PBEsol+SOC gives CeMg [Pm-3m] (remark: doubtful) a largest local magnetic moment (spin contribution) of 0.378 μ_B. In experiments on CeMg (Pm-3m), the ordered moment is 1.85 μB (CsCl type, for Ce, 4.2 K).

PBEsol predicts that CoSn<sub>4</sub>(110) surface [Ccce] (film 8.2 angstroms in thickness) has a mean distance to the closest neighbouring atom of 2.541 Å, a distance between the top and bottom atomic planes of the slab of 7.189 Å and a minimum nearest-neighbour distance of 2.508 Å.

r²SCAN gives a Sb-on-Ge substitution in Cu<sub>2</sub>GeSSe<sub>2</sub> [Cm] (1 out of 5) a density of electronic states g(E) within roughly 0.4 eV on either side of the Fermi level of 0.293 states/eV per atom.

r2SCAN+rVV10 gives AsNi<sub>5</sub>Si [P4/mmm] a cell volume per atom of 11 Å³/atom.

r2SCAN+rVV10 gives Mo<sub>3</sub>S<sub>2</sub>Se<sub>6</sub>W [Pm] a unit-cell parameter a of 5.659 Å, a cell length b of 3.270 Å and a unit-cell edge length c of 13.01 Å.

PBEsol predicts that BeSe<sub>2</sub>TeZn<sub>2</sub> [P3m1] has a calculated minimum direct energy gap of 1.337 eV.

PBEsol gives a neutral Au-on-Rh antisite in AuIn<sub>3</sub>Rh<sub>2</sub>Y<sub>3</sub> [P31m] (27-atom simulation cell, with respect to the elemental phases) an E<sub>f</sub> of -0.4 eV.

r²SCAN gives a neutral S vacancy (next to 1 Cr and 2 In) in a sheet of InCrS3 (20-atom cell) a z<sub>max</sub> − z<sub>min</sub> of the atomic positions of 6.571 Å, an average outward movement of the atoms coordinating the defect site of -0.164 Å and a maximum change in position of a host atom of 0.408 Å.

PBEsol gives a Cu-on-Fe substitution in Co<sub>5</sub>Fe [P-62m] (1 out of 6) (remark: doubtful) a ΔE<sub>sub</sub> of 0.1 eV.

HSE06 predicts that a vanadium-on-Cu substitution in rhombohedral β-CCuNS (25% V-doped) (remark: doubtful: the run may have ended in a false, metastable or unconverged electronic or spin state) has a calculated widest gap in the density of states around E<sub>F</sub> of 1.350 eV and a calculated energy separation between the highest filled and lowest empty states of 0.000 eV. Measurements on undoped CCuNS (beta, hexagonal (rhombohedral), R3m) find a band gap of 3.6 eV (powder, UV-visible absorption).

PBEsol predicts that Re<sub>4</sub>ScU [P6<sub>3</sub>mc] has a net magnetic moment μ of 0.2 μ_B/atom.

PET-OMAD-S (machine-learned potential) gives Ge<sub>2</sub>NbSc<sub>2</sub>Ti(001) surface [P-4m2] (film 7.3 angstroms in thickness) a γ<sub>surf</sub> of 0.9 J m-2.

WC predicts that AuBaSn(11-20) surface [P-6m2] (film 7.3 angstroms in thickness) has a density of electronic states g(E) within roughly 0.2 eV on either side of the Fermi level of 0.654 states/eV per atom.

r²SCAN gives Cs<sub>2</sub>KMg<sub>2</sub>Te<sub>4</sub>Tl [Cm] (remark: doubtful: the cell and its end members may not have kept one structure) an energy of mixing ΔE<sub>mix</sub> (reference states: CsMgTlTe<sub>2</sub> and CsMgKTe<sub>2</sub>, both in space group C2/m) of 4.863 meV/atom.

PBEsol predicts that a Sc-on-Pb substitution in pyrite-type plumbic oxide [Pa-3] (1 out of 8) has a ΔE<sub>sub</sub> of -5.0 eV.

HSE06 predicts that Al substituting for Ni in FePt2Ni [P4/mmm] (1 in 8) (remark: doubtful: the run may have ended in a false, metastable or unconverged electronic or spin state) has a density of electronic states g(E) within roughly 0.4 eV on either side of the Fermi level of 0.290 states/eV per atom, a spin polarisation of the electronic states near the Fermi level of -37.93 %, a M<sub>tot</sub> per cell of 42.52 μ_B and a largest local magnetic moment (spin contribution) of 3.700 μ_B.